Simulation summary

With LDA, we obtain for SrPt2B2C (space group I4/mmm, #139) a volume of 13 Å3/atom. Experimentally, unstrained AlN (P63mc) has a volume of 10.43 Å³/atom (diffraction). Calculations on AlN (space group Fm-3m) (+0.5% biaxial strain in the (001) plane) with PBEsol yield a volume of 8 Å3/atom. Calculations on LaRu2SiAs (space group I4mm) (at 6 GPa) with LDA yield a volume of 17 Å3/atom. Calculations on Mn2C (space group I4/mcm) with PET-OMat-S (machine-learned potential) yield a volume of 9 Å3/atom. With vdW-DF2, we obtain for chalcopyrite MgSiN2 (space group I-42d, #122) a volume of 11 Å3/atom. Calculations on CsKNa2Te2 (space group P-3m1, #164) with PBEsol+D3(BJ) yield a volume of 33 Å3/atom. With PET-MAD-S 1.6+D3(BJ) (machine-learned potential), we obtain for BeZnTe2 (space group Pmn21, #31) a volume of 25 Å3/atom. With r2SCAN, we obtain for RuPtO4 (space group Cmmm, #65) a volume of 11 Å3/atom. With PBEsol+U, we obtain for cubic VFeSb a volume of 16 Å3/atom. Calculations on Pt5In (space group P-62m, #189) (+0.8% (0001) biaxial strain) with vdW-DF-cx yield a volume of 16 Å3/atom. Calculations on ScAlN2 (space group P-4m2) (at 4 GPa) with WC yield a volume of 12 Å3/atom. Calculations on CdHgC4N4Se3S (space group P1, #1) with r2SCAN yield a volume of 22 Å3/atom. With r2SCAN, we obtain for Sr2Au4ZnAgAl4 (space group C2/m) (at 2 GPa) a volume of 20 Å3/atom. When NiAl (Pm-3m) is measured, the volume is 11.96 Å³/atom (diffraction). Calculations on NiAl (space group Cmcm, #63) with SevenNet-l3i5 (machine-learned potential) yield a volume of 12 Å3/atom. Calculations on CdSnZn2Te4 (space group I-4) (-0.75% uniaxial strain along [001]) with HSE06 yield a volume of 34 Å3/atom. With vdW-DF3-opt2, we obtain for Sn3S2Te4 (space group P3m1, #156) a volume of 28 Å3/atom.